With DFT (LDA), we obtain for In2Al3NP4 (space group R3m) a volume of 20 Å³ per atom.

Calculations on B1 BaS (at 1 GPa) with DFT-PBE yield a volume of 33 Å³ per atom. Experiment gives BaS (Fm-3m) at ambient pressure a volume of 32.58 Å³/atom (diffraction).

Calculations on rhombohedral Au₅Bi (space group No. 155) (+1.6% uniaxial strain along [1-100]) with PBE+D3 yield a volume of 20 Å³ per atom.

With DFT-r2SCAN, we obtain for orthorhombic Cs₂F₃I₃Pt (space group No. 42) a volume of 34 Å³ per atom.

With DFT-PBE, we obtain for cubic AuCl₆K₂Sc (space group No. 225) a volume of 29 Å³ per atom.

Calculations on B2 AgMg (space group No. 221) with SCAN yield a volume of 18 Å³ per atom. As measured, it has a volume of 17.64 Å³/atom (diffraction).

With DFT-PBEsol, we obtain for orthorhombic GeScSiTa (space group No. 26) a volume of 16 Å³ per atom.

Calculations on orthorhombic Nb₂Ru₉Ta (space group No. 65) (-0.8% biaxial strain in the (100) plane) with DFT-r2SCAN yield a volume of 14 Å³ per atom.

With DFT (LDA), we obtain for hexagonal GaS (space group No. 187) a volume of 21 Å³ per atom. In experiments on GaS (P63/mmc), the volume is 21.57 Å³/atom (diffraction).

Calculations on monoclinic Hf₂O₈TiV (space group No. 3) with DFT-PBEsol yield a volume of 12 Å³ per atom.

With DFT-r2SCAN, we obtain for BaSrNiWO6 (space group F-43m) (+0.8% uniaxial strain along [001]) a volume of 13 Å³ per atom.

Calculations on orthorhombic AlW (space group No. 65) with r²SCAN+rVV10 yield a volume of 15 Å³ per atom.